Computed values

Compound  Space group  Case  Functional  Remark  Result  measured
YHf2  R-3m, No. 166  -  optB86b-vdW  -  mean atomic volume 24.5 Å³/atom  -
Zr2VCN  C2, No. 5  -  hybrid DFT (HSE06)  -  mean atomic volume 13.0 Å³/atom  -
Li2Ba2SbBi  P-6m2, No. 187  -  DFT-PBEsol  -  CBM effective mass 0.32 mₑ  -
SrAg2SnSi  I4mm, No. 107  on the lattice of SrMg2SnSi  DFT (LDA)  doubtful  DOS within ~0.2 eV of E_F 0.375 states/eV per atom  -
ordered Cd0.5Zn0.5Rh  Fm-3m, No. 225  -  hybrid DFT (HSE06)  doubtful  mean carrier speed at the Fermi energy 7.715 10⁵ m/s  -
Hg3BiClI2  Pm, No. 6  -  DFT-PBEsol  -  ΔH_f -0.32 eV/atom  -
Ga2Al3P2Bi3  R3m, No. 160  -  DFT-PBEsol  doubtful  κ_L along the c axis at 300 K 4.560 W m-1 K-1  -
MnCoPtNi  P-1, No. 2  -  PBEsol+DMFT  -  maximum long-time d-shell magnetic moment in the paramagnetic phase 3.699 μ_B; highest instantaneous on-site magnetic moment of the d electrons 3.840 μ_B  -
Nb2Ni3Co  R-3m, No. 166  -  hybrid DFT (HSE06)  -  DOS within ~0.2 eV of E_F 1.030 states/eV per atom  -
SnSi2  I41/amd  -0.75% biaxial strain in the (001) plane  DFT (r2SCAN)  -  cell length a 4.070 Å; cell length c 17.65 Å; theoretical density 3.973 g cm⁻³; mean nearest-neighbour distance 2.457 Å; shortest Si–neighbor distance in the first coordination shell 2.400 Å; longest Si bond length in the first coordination shell 2.570 Å  -
ordered CaZn0.5Hg0.5As  Cm, No. 8  -  hybrid DFT (HSE06)  -  mixing energy relative to CaZnAs and CaHgAs in the C2/m structure -20.55 meV/atom  -
Li2RaGeSe4  I-42m  +0.8% biaxial strain in the (001) plane  hybrid DFT (HSE06)  -  strain component in the direction normal to (001) -0.836 %  -
Mg2ZnO3  P42/mmc  -  hybrid DFT (HSE06)  -  ΔH_f -2.29 eV/atom  -
GaSe2  P1, No. 1  -  DFT (r2SCAN)  doubtful  b-axis lattice constant 6.211 Å  -
TaCo2Al  Fm-3m, No. 225  -0.75% uniaxial strain along [110]  WC  -  DOS within ~0.2 eV of E_F 0.445 states/eV per atom; mean carrier speed at the Fermi energy 2.869 10⁵ m/s; spin polarization near E_F 17.41 %; largest local magnetic moment (spin contribution) 1.009 μ_B  unstrained TaCo2Al (Fm-3m): ordered moment 0.75 μB (for Co)
Zr4CuSnC2  P-6m2, No. 187  -  MACE-MPA-0 (machine-learned potential)  -  mean atomic volume 17.1 Å³/atom  -
MgGeP2  P-4m2  -1.5% uniaxial strain along [100], other dimensions held  DFT-PBEsol  -  strain energy 2.011 meV/atom; uniaxial stress (+ tensile, − compressive) -1.976 GPa  -
CaMgVI6  P312, No. 149  -  DSH  -  largest local magnetic moment (spin contribution) 2.729 μ_B  -
ordered In1.25Ga0.25Al0.5O3  P1, No. 1  -  hybrid DFT (HSE06)  -  calculated energy gap 3.51 eV  -
Ca4IrRhAg2N2  I4/mmm, No. 139  -  DFT-PBEsol  -  DOS within ~0.4 eV of E_F 0.387 states/eV per atom; G_VRH 45.00 GPa; aggregate Young's modulus Y (VRH) 114.8 GPa; frequency of the highest optical mode at Γ in the computed cell 885.1 1/cm; mixing energy relative to Ca2RhAgN and Ca2IrAgN in the P4/mmm structure -2.030 meV/atom; Voigt-Reuss-Hill Poisson ratio ν_VRH 0.276  -
Cr2Fe  Cmcm, No. 63  -  DFT (r2SCAN)  doubtful  ΔH_f 0.34 eV/atom  -
Ca2PbI6  C2/m, No. 12  -  DD-r2SCANH  -  calculated E_g^dir 4.705 eV  -
SrYSi  P4/nmm  -  MS-B86bl  -  DOS within ~0.2 eV of E_F 1.001 states/eV per atom  -
BeCdZn2Se4  Cm  -  hybrid DFT (HSE06)  -  calculated energy gap 2.39 eV  -